First-principles data

DFT (PBE) predicts that VMoSe3Te (P3m1, trigonal) (at the lattice parameters of WMoSe3Te) has a highest spin moment of any atom of 0.774 Bohr magnetons.
PBE+U gives AuMnF4 (I4/mcm, tetragonal) a highest spin moment of any atom of 4.670 Bohr magnetons.
DFT (PBE) predicts that SrNi6B4 (P-3m1) has a highest spin moment of any atom of 0.000 Bohr magnetons.
DFT-LDA gives NiMn (P4/mmm, tetragonal) a highest spin moment of any atom of 2.556 Bohr magnetons.
r2SCAN meta-GGA predicts that Li3FeCo2O6 (C2/m) has a highest spin moment of any atom of 4.100 Bohr magnetons.
DFT (PBE) predicts that YNiB2C2 (I4/mmm, tetragonal) has a highest spin moment of any atom of 0.000 Bohr magnetons.
PBEsol+U gives MnSe (manganese(II) selenide) (R-3m, rhombohedral) (under biaxial strain of -2% in the (0001) plane) a highest spin moment of any atom of 4.470 Bohr magnetons.
r2SCAN meta-GGA gives β-calcium chromite a highest spin moment of any atom of 2.890 Bohr magnetons. Experiment gives it an ordered moment of 2.88 μB (for Cr, 1.5 K, neutron powder diffraction).
DFT (PBEsol) predicts that Li2MnN2 (P-3m1) has a highest spin moment of any atom of 2.490 Bohr magnetons.
HSE06 hybrid DFT predicts that La2CoZrO6 (Fm-3m, cubic) (remark: not the ground state) has a highest spin moment of any atom of 2.660 Bohr magnetons.
r2SCAN meta-GGA gives CoVBiO6 (P4_2nm, tetragonal) a highest spin moment of any atom of 2.850 Bohr magnetons.
PBE+U gives CoBiVO5 (P-1, triclinic) a highest spin moment of any atom of 2.720 Bohr magnetons.
PBE+U gives Sr3FeSi5O14 (P1, triclinic) a highest spin moment of any atom of 3.750 Bohr magnetons.
DFT (PBE) predicts that La2ScTiO6 (P4/mmm) (at 4 GPa) (remark: doubtful) has a highest spin moment of any atom of 0.219 Bohr magnetons.
DFT-LDA gives NaEuGa6 (P4/mmm, tetragonal) a highest spin moment of any atom of 6.609 Bohr magnetons.
DFT (PBEsol) predicts that Ba2LaRuO6 (P-1, triclinic) (uniaxial strain ∥ [100]: +2%) has a highest spin moment of any atom of 1.948 Bohr magnetons, a strain energy per atom of 0.165 meV/atom and a uniaxial normal stress (compression negative) of 0.417 GPa. In the lab, unstrained Ba2LaRuO6 (P-1) shows an ordered moment of 1.96 μB (powder, for Ru, neutron diffraction).